{"formula": "Mg3Ta6O11", "sg": "P-3m1", "xc": "HSE06", "calculated bandgap energy [eV]": 1.34}
{"formula": "SiSeS", "sg": "P21/c", "xc": "HSE06+D3", "calculated bandgap energy [eV]": 3.54}
{"formula": "Y2Sc2Hg2O", "sg": "I4/mmm", "xc": "HSE06", "calculated bandgap energy [eV]": 0.00}
{"formula": "CuMgGaTe3", "sg": "Cm", "xc": "DD-r2SCANH with spin-orbit coupling", "calculated bandgap energy [eV]": 1.13}
{"formula": "MgMo2O7", "sg": "Pa-3", "xc": "r2SCAN+U", "calculated bandgap energy [eV]": 4.09}
{"formula": "Ca4Cu", "sg": "Cmcm", "xc": "PBEsol", "calculated bandgap energy [eV]": 0.00}
{"formula": "AgCd2GaS4", "sg": "Pmn21", "lab value": "band gap 2.15 eV (300 K)", "xc": "HSE06", "calculated bandgap energy [eV]": 2.23}
{"formula": "BiTa3O9", "sg": "P21/m", "xc": "G0W0 with spin-orbit coupling", "calculated bandgap energy [eV]": 4.42}
{"formula": "ScAsO4", "sg": "I41/a", "xc": "DD-RSH-CAM with spin-orbit coupling", "calculated bandgap energy [eV]": 7.14}
{"formula": "Sc2SiS", "sg": "R-3m", "xc": "HSE06", "calculated bandgap energy [eV]": 0.00}
{"formula": "La7In3N2", "sg": "Cmmm", "xc": "HSE06", "calculated bandgap energy [eV]": 0.00}
{"formula": "Mg2ZnN2", "sg": "I4/mmm", "xc": "HSE06", "calculated bandgap energy [eV]": 1.36}
{"formula": "SrVO2(PO4)", "sg": "P21/c", "xc": "HSE06", "calculated bandgap energy [eV]": 4.08}
{"formula": "pyrophyllite dehydroxylate (Al2Si4O11)", "xc": "r2SCAN+rVV10", "calculated bandgap energy [eV]": 4.84}
{"formula": "MgAuIn", "sg": "P-62m", "xc": "r2SCAN", "calculated bandgap energy [eV]": 0.00}
{"formula": "Ag2CdSiTe3S", "sg": "Cm", "xc": "HSE06+D3", "calculated bandgap energy [eV]": 1.30}
{"formula": "double perovskite Cs2NaHoCl6", "xc": "r2SCAN+rVV10", "remark": "4f levels left out", "calculated bandgap energy [eV]": 5.79}
{"formula": "AgZnMn4Se8", "sg": "F-43m", "xc": "HSE06", "calculated bandgap energy [eV]": 0.00}
{"formula": "Ba2SbBr", "sg": "R-3m", "xc": "HSE06", "calculated bandgap energy [eV]": 1.46}
{"formula": "Y3VO6", "sg": "Ibca", "xc": "HSE06", "calculated bandgap energy [eV]": 2.92}
{"formula": "AgInGeSe4", "sg": "I-4", "lab value": "AgInGeSe4 (tetragonal): band gap 1.58 eV", "xc": "G0W0 with spin-orbit coupling", "calculated bandgap energy [eV]": 1.99}
{"formula": "MgSiTeO6", "sg": "P-31c", "xc": "HSE06", "calculated bandgap energy [eV]": 5.30}
{"formula": "K3SbSe4", "sg": "R3c", "xc": "HSE06", "calculated bandgap energy [eV]": 2.39}
{"formula": "Ba2YF7", "sg": "C2/c", "xc": "r2SCAN0", "calculated bandgap energy [eV]": 10.51}
{"formula": "Pr2NBr2F", "sg": "Ibam", "xc": "HSE06", "remark": "4f levels left out", "calculated bandgap energy [eV]": 3.50}
{"formula": "Sr2Zn(OH)6", "sg": "P21/c", "xc": "DD-r2SCANH with spin-orbit coupling", "calculated bandgap energy [eV]": 7.52}
{"formula": "SrRh4Si3", "sg": "P4/mmm", "xc": "r2SCAN", "calculated bandgap energy [eV]": 0.00}
{"formula": "calcium-ferrite-type CaGa2O4", "xc": "HSE06", "calculated bandgap energy [eV]": 5.04}
{"formula": "ordered Mg0.8Zn0.2Se", "sg": "Cmc21", "xc": "HSE06", "calculated bandgap energy [eV]": 3.40}
{"formula": "LaPdSiH", "sg": "P-6m2", "xc": "HSE06", "calculated bandgap energy [eV]": 0.00}
{"formula": "Ruddlesden-Popper Ba2SnO4", "sg": "I4/mmm", "xc": "r2SCAN0", "calculated bandgap energy [eV]": 5.78}
{"formula": "Bi2TeS2", "sg": "Pnma", "xc": "r2SCAN+rVV10", "calculated bandgap energy [eV]": 1.20}